Computed values

According to r2SCAN+rVV10, SnKBr5 (space group R32) has a heat of formation of -1.09 eV atom⁻¹.

According to PBE, CrTe2 (space group Fd-3m) has a net magnetization of 0.87 μB/atom. In the lab, CrTe2 (P-3m1) shows a saturation moment per atom of 0.7 μB (magnetisation).

According to PBE, AgMgTm (space group P-62m) has a heat of formation of -0.28 eV atom⁻¹.

According to r2SCAN+U, MgBF5 (space group Cmc2_1) has a net magnetization of 0.00 μB/atom.